Calculated properties

r²SCAN gives Si$_{2}$CGe [P3m1] a lattice constant a of 3.459 Å, a lattice constant c of 17.64 Å, a density of 3.838 g/cm³ and a mean distance to the nearest neighbour of 2.052 Å.
r²SCAN gives ordered Sc$_{0.5}$In$_{0.5}$N [C2/m] a lattice constant a of 10.76 Å, a lattice constant b of 3.252 Å, a lattice constant c of 5.604 Å, a density of 6.446 g/cm³, a mean distance to the nearest neighbour of 2.270 Å and a β of the conventional cell of 99.36 °.
r²SCAN predicts that PtRh$_{2}$ScB [P4/mmm] has a lattice constant a of 4.127 Å, a lattice constant c of 4.124 Å, a density of 10.80 g/cm³, a mean distance to the nearest neighbour of 2.233 Å and a mean distance from Pt to its 2 nearest neighbours of 2.062 Å.
HSE06 predicts that ZnTeO$_{4}$ [P2/c] (under 8 GPa pressure) has a lattice constant a of 4.628 Å, a lattice constant b of 5.561 Å, a lattice constant c of 4.972 Å, a density of 6.682 g/cm³, a mean distance to the nearest neighbour of 1.893 Å and a shortest distance from Zn to its first shell of neighbours of 1.992 Å.
r²SCAN gives hexagonal vanadium diboride a lattice constant a of 2.986 Å, a lattice constant c of 3.013 Å, a density of 5.181 g/cm³, a mean distance to the nearest neighbour of 1.912 Å and a mean distance from V to its 12 nearest neighbours of 2.289 Å. Measurements on it find a = 3, c = 3.1 Å (hexagonal) and a density of 5.1 g/cm³ (hexagonal, theoretical density).
r²SCAN predicts that AuPdRhLa [Pmmm] has a lattice constant a of 3.941 Å, a lattice constant b of 4.264 Å, a lattice constant c of 4.482 Å, a density of 12.02 g/cm³ and a mean distance to the nearest neighbour of 2.903 Å.
r²SCAN gives MnCo3Ga4 [P4/mmm] (+3% uniaxial strain along [001]) a lattice constant a of 2.842 Å, a lattice constant c of 12.04 Å, a density of 8.714 g/cm³, a mean distance to the nearest neighbour of 2.488 Å, a shortest distance from Ga to its first shell of neighbours of 2.462 Å and a longest distance from Ga to its first shell of neighbours of 2.856 Å.
r²SCAN+rVV10 predicts that CdSnTe$_{2}$ [P3m1] (+3% (0001) biaxial strain) has a lattice constant a of 4.619 Å, a lattice constant c of 16.34 Å, a density of 5.349 g/cm³, a mean distance to the nearest neighbour of 2.866 Å, a shortest distance from Te to its first shell of neighbours of 2.746 Å and a longest distance from Te to its first shell of neighbours of 3.014 Å.
r²SCAN gives dinickel boride (Ni$_{2}$B) [I4/mcm] (-1% (001) biaxial strain) a lattice constant a of 4.878 Å, a lattice constant c of 4.253 Å, a density of 8.413 g/cm³, a mean distance to the nearest neighbour of 2.100 Å, a shortest distance from B to its first shell of neighbours of 2.100 Å and a longest distance from B to its first shell of neighbours of 2.127 Å. When unstrained Ni2B (I4/mcm) is measured, a = 4.977, c = 4.235 Å (powder XRD) and the density is 7.9 g/cm³ (298 K).
r²SCAN gives ordered In$_{0.25}$Al$_{0.75}$P [Pmm2] a lattice constant a of 3.943 Å, a lattice constant b of 7.898 Å, a lattice constant c of 5.577 Å, a density of 3.056 g/cm³ and a mean distance to the nearest neighbour of 2.390 Å.
r²SCAN+rVV10 gives mercury(II) cyanamide (HgCN$_{2}$) [P2$_{1}$/c] (uniaxial [001] strain of +1.2%) a lattice constant a of 5.493 Å, a lattice constant b of 6.982 Å, a lattice constant c of 6.804 Å, a density of 6.609 g/cm³, a mean distance to the nearest neighbour of 1.434 Å and a shortest distance from N to its first shell of neighbours of 1.187 Å. In experiments on HgCN2 (P21/c), a = 5.552 Å (diffraction by Liu et al., on the paper's own axes).
r²SCAN predicts that magnesium boron nitride (Mg$_{3}$BN$_{3}$) [P4/mmm] (under 10 GPa pressure) has a lattice constant a of 3.006 Å, a lattice constant c of 7.678 Å, a density of 3.010 g/cm³, a mean distance to the nearest neighbour of 1.723 Å, a shortest distance from Mg to its first shell of neighbours of 1.980 Å and a longest distance from Mg to its first shell of neighbours of 2.190 Å. In experiments on Mg3BN3 (tetragonal, high-pressure phase), the density is 2.75 g/cm³.
HSE06+D3 predicts that Ga2SeS [C2/m] has a lattice constant a of 16.29 Å, a lattice constant b of 3.681 Å, a lattice constant c of 6.368 Å, a density of 4.387 g/cm³, a mean distance to the nearest neighbour of 2.365 Å and a β of the conventional cell of 96.82 °.
r²SCAN predicts that ZrHf$_{2}$CN$_{2}$ [P3m1] (uniaxial [11$\bar{2}$0] strain of -1.5%) has a lattice constant a of 3.243 Å, a lattice constant c of 7.976 Å, a density of 11.26 g/cm³, a mean distance to the nearest neighbour of 2.248 Å, a shortest distance from Zr to its first shell of neighbours of 2.297 Å and a longest distance from Zr to its first shell of neighbours of 2.376 Å.
r²SCAN gives Al$_{2}$GaP$_{3}$ [Imm2] (under 8 GPa pressure) a lattice constant a of 3.771 Å, a lattice constant b of 11.31 Å, a lattice constant c of 5.325 Å, a density of 3.168 g/cm³, a mean distance to the nearest neighbour of 2.307 Å and a shortest distance from P to its first shell of neighbours of 2.307 Å.
r²SCAN gives Na$_{2}$RbCsSe$_{2}$ [P4mm] a lattice constant a of 4.929 Å, a lattice constant c of 8.013 Å, a density of 3.602 g/cm³ and a mean distance to the nearest neighbour of 3.167 Å.